DFT results

CrMgRbCsH6 (space group #156) was studied in r²SCAN (remark: doubtful: two programs disagree under PBEsol), where its largest local spin magnetic moment μ_spin equals 1.581 Bohr magnetons. PtSe (space group R-3m) was studied in r2SCAN+D3(BJ), where its atomic volume equals 19.6 Å3/atom. the NiPtFeMo (100) surface (space group #119) (7.2-Å-thick slab) was studied in PBEsol, where its average DOS within approximately ±0.2 eV of the Fermi level equals 1.033 states/eV per atom, its spin polarisation near the Fermi level equals -16.00 % and its largest local spin magnetic moment μ_spin equals 2.668 Bohr magnetons. the Pt4CoFe3 (110) surface (space group #123) (7.6-Å-thick slab) was studied in r²SCAN, where its specific surface energy equals 2.29 J m-2. Within r²SCAN, a neutral Va_Mg center (next to 1 In, 7 Mg and 5 Zn) in InZnMg3 (space group #12) (relative to the pure elements, supercell of 30 atoms) is found to have an energy of formation of 0.63 eV. Ta substituting for Y in Y2RuAgC (space group P4/mmm) (1 in 12) was studied in PBEsol, where its average DOS within approximately ±0.4 eV of the Fermi level equals 0.450 states/eV per atom. Within HSE03, a (100) surface slab of AgPdF4 (thickness ≈ 11 Å, indexed as {110} in the underlying tetragonal cell, Cl substituted for the outermost F) is found to have an average DOS within approximately ±0.2 eV of the Fermi level of 0.362 states/eV per atom. the Au5Pt (010) surface (space group #65) (6.0-Å-thick slab) was studied in HSE06, where its calculated energy gap equals 0.00 eV. Within HSE12+SOC, the Cr2MoW3 (110) surface (space group #123) (6.5-Å-thick slab) is found to have a calculated energy gap of 0.00 eV. Within PBEsol, CsAgSe4 (space group P212121) is found to have a calculated min. direct gap of 1.175 eV. Measurements on CsAgSe4 (P212121) find a band gap of 1.63 eV (optical diffuse reflectance). Ge2Ga2Bi2SeS (space group #6) was studied in rev-vdW-DF2, where its E_mix (ref. GeGaBiSe and GeGaBiS, both P3m1) equals -0.940 meV atom⁻¹. the AuZrGe2 (101) surface (space group #129) (14.4-Å-thick slab) was studied in PET-OMAD-S (machine-learned potential), where its specific surface energy equals 1.38 J m-2. Ta5MoN6 (space group P-6) was studied in optB88-vdW, where its average DOS within approximately ±0.4 eV of the Fermi level equals 0.312 states/eV per atom. Within r²SCAN, FeKCl4 (space group #14) is found to have a direction-averaged hole mass mh (harmonic mean) of 1.964 m_0 and a largest local spin magnetic moment μ_spin of 3.896 Bohr magnetons. the GaZnCa6 (100) surface (space group #139) (13.1-Å-thick slab) was studied in PBEsol, where its average DOS within approximately ±0.2 eV of the Fermi level equals 0.940 states/eV per atom. Within HSE06+D3, β-As2Te3 (space group #166) (remark: doubtful: two programs disagree under rVV10) is found to have an atomic volume of 27.4 Å3/atom. In the lab, As2Te3 (C2/m) shows a volume of 28.45 Å³/atom (diffraction). Within WC, the TaSi (001) surface (space group #198) (10.0-Å-thick slab) is found to have a calculated energy gap of 0.00 eV. Within HSE06, the (010) surface of MoAs2 (space group C2/m) (8.2 Å film) is found to have a calculated energy gap of 0.00 eV. As measured, bulk MoAs2 (C2/m) has a band gap of 0 eV (a metal, no gap). Within LDA, SnNbTe2SSe (space group #6) (remark: doubtful: it includes the strain energy of another functional's geometry) is found to have an E_mix (ref. NbSnS3Se and NbSnTe3Se, both Pm) of 5.464 meV atom⁻¹. Within PBEsol, CuPt4Co3 (space group #123) is found to have an average DOS within approximately ±0.2 eV of the Fermi level of 0.966 states/eV per atom, a spin polarisation near the Fermi level of -55.90 %, a G_VRH of 111.2 GPa, a Hill Young's modulus EH of 289.7 GPa, an elastic constant C11 of 444.7 GPa and an elastic constant C12 of 118.4 GPa. Ba2CN2I2 (space group C2/m) was studied in PET-OMAD-S (machine-learned potential), where its frequency of the lowest Γ-point optical mode (negative values denote imaginary frequencies) equals 55.31 cm-1. Within r2SCAN+SOC, Hf2ScCaN4 (space group #74) is found to have an average DOS within approximately ±0.4 eV of the Fermi level of 0.164 states/eV per atom. Mo4Zr9O3 (space group #194) was studied in BEEF-vdW, where its average DOS within approximately ±0.4 eV of the Fermi level equals 0.720 states/eV per atom. Within r²SCAN, Pt2HfMgSbAs (space group #43) is found to have a density ρ of 10.85 g/cm3, a mean NN distance of 2.664 angstrom, an a-axis length of 8.754 angstrom, a b-axis length of 8.850 angstrom, a lattice parameter c of 12.48 angstrom and a mean interatomic distance between antimony and its 10 nearest neighbouring atoms of 2.962 angstrom.